Calculated properties

Al4P2AsSb [R3m], (11-20) surface, 10.1 Å film by r²SCAN+D3(BJ) -> electron affinity 4.52 eV
HfZr2S6, sheet by PW91 -> electron affinity 5.22 eV
corundum-type Ga2O3, (0001) face, t_film = 9.0 Å by HSE06@PBE -> electron affinity 3.45 eV; vs experimental value: Ga2O3 (β): electron affinity = 4 eV (bulk)
KI [Pm-3m], (110) surface, 12.3 Å film by DFT (PBE) -> electron affinity 1.99 eV; vs experimental value: KI (Fm-3m): electron affinity = 1.1 eV
ordered W0.5Mo0.5Te0.5S1.5, nanosheet by DFT (PBEsol) (remark: doubtful) -> electron affinity 3.61 eV
stishovite (SiO2) [P4_2/mnm, no. 136], (001) face, t_film = 5.3 Å by r²SCAN+D3(BJ) -> electron affinity 3.07 eV; vs experimental value: SiO2 (amorphous): electron affinity = 0.9 eV (300 K, approximate)
Bi2Te3 [R-3m], sheet, 2 layers by r²SCAN+D4 -> electron affinity 4.33 eV; vs experimental value: Bi2Te3 (R-3m): electron affinity = 5.2 eV
monoclinic NaOH [P21/m], (010) surface, 10.1 Å film by HSE06 hybrid DFT -> electron affinity 1.32 eV
zinc-blende InP [F-43m], (110) surface, 16.9 Å film by DFT (PBE) -> electron affinity 4.30 eV; vs experimental value: electron affinity = 4.4 eV ((110) face, derived from the photoelectric threshold)
RbLaCl4 [R-3m, no. 166], (11-20) face, t_film = 5.1 Å by PBE+D3(BJ) -> electron affinity 2.46 eV
Y2ScAlO6 [P-6m2], (11-20) surface, 5.3 Å film by DFT (PBEsol) -> electron affinity 1.91 eV
ordered Hg0.5Zn0.5Se [P3m1, no. 156], (11-20) face, t_film = 8.3 Å by DFT (PBE) -> electron affinity 4.32 eV
ordered Ga0.75In0.25N [Cm, no. 8], (010) face, t_film = 5.0 Å by DFT (PBE) -> electron affinity 4.61 eV
ordered Ga0.8Al0.2Sb [R3m, no. 160], (11-20) face, t_film = 6.6 Å by DFT (PBE) -> electron affinity 4.53 eV
AlGaTe2, Pb substituting for Ga in a sheet, 20% Pb by r²SCAN+rVV10 (remark: doubtful) -> electron affinity 4.15 eV
scheelite-type PbWO4 [I4_1/a, no. 88], (001) face, t_film = 6.1 Å by DFT (PBEsol) -> electron affinity 3.86 eV